First-principles data

According to r²SCAN, K2SrI4 in C2/m (remark: without LO-TO splitting) has a top zone-centre optical mode of 136 cm⁻¹.

According to SOGGA, Ca2AuBi in Fm-3m has a lowest zone-center optical phonon frequency (negative if imaginary) of 37.08 cm⁻¹.

At the r²SCAN level, Mg<sub>2</sub>Ni<sub>3</sub>As in R-3m shows a calculated band gap E<sub>g</sub> of 0.00 eV.

According to GGA-PBEsol, Cu<sub>2</sub>CdHfSe<sub>2</sub>Te<sub>2</sub> in Fmm2 ((001) biaxial strain, ε = -0.5%) has an E<sub>strain</sub> of 0.225 meV atom⁻¹ and an average in-plane stress (tensile positive) of -0.275 GPa.

According to r²SCAN, CuBa2TeO6 in I4/mmm has a heat of formation of -2.00 eV atom⁻¹.

According to PET-OMat-S+D3(BJ) (machine-learned potential), SrMg5P4 in P-3m1 has a compression modulus of 63 GPa.

At the r²SCAN level, TaMo<sub>6</sub> in R-3m ((0001) biaxial strain, ε = -2%) (remark: without LO-TO splitting) shows a top zone-centre optical mode of 243 cm⁻¹.

According to LMBJ, MgGa<sub>2</sub>SiN<sub>4</sub> in I-42m has a calculated min. direct gap of 4.251 eV.

At the BEEF-vdW level, Cd<sub>4</sub>Bi in P-3m1 shows a volume of 26.7 Å³/atom.

At the GGA-PBEsol level, V2Mn3Al in Cmmm (+1.6% uniaxial strain along [100]) (remark: doubtful) shows a DOS within ~0.2 eV of E<sub>F</sub> of 0.631 states/eV per atom, a degree of spin polarisation around E<sub>F</sub> of -73.09 %, a largest atomic spin magnetic moment of 1.014 μB, an E<sub>strain</sub> of 2.944 meV atom⁻¹ and a tension-positive uniaxial stress of 4.928 GPa.

At the HSE level, ZnZrNi<sub>2</sub> in P4/mmm shows a volume of 14.2 Å³/atom.

At the mTASK level, BaAl<sub>2</sub>SiSe<sub>6</sub> in P1 shows a calculated band gap E<sub>g</sub> of 4.17 eV.

According to PET-OMat-S (machine-learned potential), HgZn<sub>2</sub>Te<sub>3</sub> in C222<sub>1</sub> has a compression modulus of 39 GPa.

At the GGA-PBEsol level, HfCuGa<sub>2</sub> in P4/mmm (remark: without LO-TO splitting) shows a top zone-centre optical mode of 222 cm⁻¹.

According to DFT-LDA, strontium titanate in Imma has a volume of 11.5 Å³/atom. As measured, SrTiO3 (Pm-3m) has a volume of 11.85 Å³/atom (diffraction).

At the BEEF-vdW level, YPt<sub>2</sub>Ag in I4/mmm shows a DOS within ~0.2 eV of E<sub>F</sub> of 0.288 states/eV per atom and an average Fermi velocity of 7.419 10⁵ m/s.

According to HSE, RhNiSb in P4/nmm has a calculated band gap E<sub>g</sub> of 0.00 eV.

At the GGA-PBEsol level, Ti<sub>2</sub>Pt in I4/mmm shows a compression modulus of 177 GPa.

According to GGA-PBEsol, Cs<sub>2</sub>LaBiS<sub>4</sub> in P2/m (cell parameters taken from Cs<sub>2</sub>LaBiSe<sub>4</sub>) has a lowest zone-center optical phonon frequency (negative if imaginary) of -44.15 cm⁻¹, a ⟨ε<sub>∞</sub>⟩ of 5.946 and an isotropically averaged refractive index n(λ → ∞) of 2.438.

According to r²SCAN, TiCo<sub>2</sub>Pt in P4/mmm (remark: doubtful) has a volume of 12.9 Å³/atom.

According to r²SCAN, MnP in Cmcm (remark: without LO-TO splitting) has a top zone-centre optical mode of 490 cm⁻¹.

According to r²SCAN, ZrTaRu<sub>2</sub> in Fm-3m has a DOS within ~0.2 eV of E<sub>F</sub> of 0.809 states/eV per atom, an average Fermi velocity of 4.078 10⁵ m/s, an intraband plasma frequency ω<sub>p</sub> (isotropic average) of 5.125 eV and a direction-averaged ρλ of 10.09 10⁻¹⁶ Ω m².

At the r²SCAN level, TiRuRhMg in F-43m (cell parameters taken from TiRuRhIn) shows a dimensionless electron–phonon coupling λ<sub>el</sub>-ph of 0.335 and an electron mean free path at 300 K of 7.750 nm.

At the PBEsol+DMFT level, TiVGe in I4/mmm shows a calculated band gap E<sub>g</sub> of 0.00 eV.